{"formula": "Ba₂AuAs", "sg": "Fm-3m, No. 225", "xc": "HSE06 hybrid DFT", "lattice parameter along the a axis [Å]": 7.995, "crystal density [g/cm3]": 7.104, "mean nearest-neighbour distance [Å]": 3.462}
{"formula": "Sc₂AgGa", "sg": "Fm-3m, No. 225", "xc": "DFT (PBEsol)", "volume per atom [Å^3/atom]": 19}
{"formula": "Y₂SiMoO₈", "sg": "I-4, No. 82", "xc": "CHGNet 0.3.0+D3(BJ) (machine-learned potential)", "remark": "doubtful: the cell is unstable against strain in DFT", "bulk modulus B [GPa]": 168}
{"formula": "TiWCu", "sg": "P4/nmm, No. 129", "xc": "r2SCAN meta-GGA", "bulk resistivity at room temperature [uOhm cm]": 14}
{"formula": "In₂Al₂GaN₄As", "sg": "Imm2, No. 44", "xc": "SevenNet-l3i5 (machine-learned potential)", "Debye temperature from elastic constants [K]": 404.7}
{"formula": "AlSiCN", "sg": "P3m1, No. 156", "case": "+3% biaxial strain parallel to (11-20)", "xc": "r2SCAN meta-GGA", "lowest q = 0 optical phonon frequency ν_opt (minus sign if imaginary) [cm-1]": 252.7, "average κL at room temperature [W m-1 K-1]": 201.9, "phonon thermal conductivity perpendicular to the c-axis at room temperature [W m-1 K-1]": 227.8, "lattice thermal conductivity in the c direction at room temperature [W m-1 K-1]": 150.0, "average lattice thermal conductivity of the isotopically pure crystal at room temperature [W m-1 K-1]": 207.3}
{"formula": "BaCuSn₃", "sg": "I4mm, No. 107", "case": "+1% (100) biaxial strain, out-of-plane dimension fixed", "xc": "r2SCAN meta-GGA", "electronic density of states near the Fermi level (within about 0.2 eV) [states/eV per atom]": 0.247, "strain energy Es [meV per atom]": 1.914, "direction-averaged in-plane stress σip (positive for tension) [GPa]": 1.091}
{"formula": "ZrSi", "sg": "Fm-3m, No. 225", "xc": "r2SCAN meta-GGA", "remark": "without LO-TO splitting", "highest optical phonon frequency at Γ [cm-1]": 350}
{"formula": "ZnO", "sg": "R3m, No. 160", "case": "[0001] axis strained uniaxially by +1.5%", "xc": "r2SCAN meta-GGA", "strain energy Es [meV per atom]": 1.246, "applied uniaxial stress (σ > 0 for tension) [GPa]": 2.432}
{"formula": "CaMoO₄", "sg": "Cmcm, No. 63", "experiment": "CaMoO4 (tetragonal scheelite, I41/a): band gap = 3.79 eV (powder, UV-vis diffuse reflectance)", "xc": "evGW@r²SCAN", "theoretical Eg [eV]": 7.1}
{"formula": "fluorite-type SrCl₂", "case": "-4.5% biaxial strain parallel to (001)", "experiment": "unstrained SrCl2 (Fm-3m): thermal conductivity = 2.3 W/(m K) (300 K), thermal conductivity = 2.11 W/(m K) (ceramic, 300 K, hot-pressed, impure, corrected for 3 vol% TiO2 opacifier)", "xc": "DFT (PBEsol)", "lowest q = 0 optical phonon frequency ν_opt (minus sign if imaginary) [cm-1]": 161.5, "average κL at room temperature [W m-1 K-1]": 4.301, "phonon thermal conductivity perpendicular to the c-axis at room temperature [W m-1 K-1]": 4.474, "lattice thermal conductivity in the c direction at room temperature [W m-1 K-1]": 3.957, "average lattice thermal conductivity of the isotopically pure crystal at room temperature [W m-1 K-1]": 4.344}
{"formula": "ordered Ga₀.₈In₀.₂As", "sg": "I-4m2, No. 119", "xc": "HSE06 hybrid DFT", "volume per atom [Å^3/atom]": 24}
{"formula": "CdHg₄S₂Se₃", "sg": "R3m, No. 160", "xc": "PET-OMAD-S (machine-learned potential)", "bulk modulus B [GPa]": 53}
{"formula": "Ir₃PtSn₈", "sg": "Pm-3m, No. 221", "xc": "DFT (PBEsol)", "polycrystalline longitudinal sound velocity [km/s]": 4.018, "aggregate shear-wave velocity VS [km/s]": 1.881, "Debye temperature from elastic constants [K]": 226.8}
{"formula": "MgCd₃S₂Se₂", "sg": "R3m, No. 160", "case": "under 1.5 GPa pressure", "xc": "PET-OMat-S (machine-learned potential)", "volume per atom [Å^3/atom]": 26}
{"formula": "CaLaAu2As2", "sg": "P-3m1", "xc": "SevenNet-0 (machine-learned potential)", "formation energy [eV atom⁻¹]": -1.0}
{"formula": "CsAgF₂", "sg": "R-3m, No. 166", "xc": "PET-MAD-S 1.6+D3(BJ) (machine-learned potential)", "C11 [GPa]": 18.08, "C12 [GPa]": 11.18, "C13 [GPa]": 21.46, "C33 [GPa]": 53.54, "C44 [GPa]": -0.33}
{"formula": "Cu₄Zr₂Se₃S₃", "sg": "Cm, No. 8", "xc": "HISS", "volume per atom [Å^3/atom]": 20}
{"formula": "BeZn₄SeTe₄", "sg": "Imm2, No. 44", "case": "+1.5% biaxial strain parallel to (100)", "xc": "r2SCAN meta-GGA", "total (electronic + ionic) dielectric constant": 10}
{"formula": "Fe₅Co₃", "sg": "R32, No. 155", "xc": "PET-OMat-S (machine-learned potential)", "lowest q = 0 optical phonon frequency ν_opt (minus sign if imaginary) [cm-1]": 122.6}
{"formula": "Na₂PdH₆", "sg": "Fm-3m, No. 225", "xc": "DD-r²SCANH", "theoretical minimum vertical band gap [eV]": 5.974}
{"formula": "MgV₂Te₄", "sg": "C2/m, No. 12", "xc": "r2SCAN meta-GGA", "lowest q = 0 optical phonon frequency ν_opt (minus sign if imaginary) [cm-1]": 80.64}
{"formula": "YInN₂", "sg": "Pmn2₁, No. 31", "xc": "PBEsol on HSE06 bands+SOC", "orientation-averaged electron mobility at room temperature [cm2/V·s]": 630.2, "300 K hole mobility μp, avg. over crystal directions [cm2/V·s]": 15.77}
{"formula": "TiNiCuAl", "sg": "F-43m, No. 216", "xc": "MACE-MPA-0 (machine-learned potential)", "volume per atom [Å^3/atom]": 13}
{"formula": "KMg₄Sb₃", "sg": "P4/mmm, No. 123", "xc": "PET-MAD-S 1.6+D3(BJ) (machine-learned potential)", "remark": "doubtful", "average κL at room temperature [W m-1 K-1]": 2.445, "phonon thermal conductivity perpendicular to the c-axis at room temperature [W m-1 K-1]": 3.275, "lattice thermal conductivity in the c direction at room temperature [W m-1 K-1]": 0.787, "average lattice thermal conductivity of the isotopically pure crystal at room temperature [W m-1 K-1]": 2.536}
{"formula": "WPt₂In", "sg": "P4/mmm, No. 123", "xc": "DFT (PBEsol)", "formation energy [eV atom⁻¹]": -0.3}
{"formula": "HfVF6", "sg": "Fm-3m", "case": "on the lattice of HfNbF6", "xc": "GW (G0W0 from HSE06)", "theoretical Eg [eV]": 5.9}
{"formula": "TiTaWAl", "sg": "P4mm, No. 99", "xc": "DFT (PBEsol)", "volume per atom [Å^3/atom]": 16}
{"formula": "LaPtSb", "sg": "F-43m, No. 216", "case": "lattice fixed to that of LaNiSb", "xc": "r2SCAN meta-GGA", "theoretical minimum vertical band gap [eV]": 1.009}
{"formula": "YZn3InO6", "sg": "R3m", "case": "on the lattice of ScZn3InO6", "xc": "HSE06 hybrid DFT", "theoretical minimum vertical band gap [eV]": 2.032}
{"formula": "Ti₂TaNbCu₈", "sg": "C2/m, No. 12", "case": "-2% biaxial strain parallel to (010)", "xc": "PET-OMAD-S (machine-learned potential)", "remark": "without LO-TO splitting", "highest optical phonon frequency at Γ [cm-1]": 302}
{"formula": "La₂SbSe", "sg": "C2/m, No. 12", "xc": "r2SCAN meta-GGA", "lattice parameter along the a axis [Å]": 7.789, "b lattice parameter [Å]": 4.498, "lattice parameter c [Å]": 7.722, "crystal density [g/cm3]": 6.238, "mean nearest-neighbour distance [Å]": 3.150, "La–neighbour distance averaged over the 6 closest atoms [Å]": 3.170}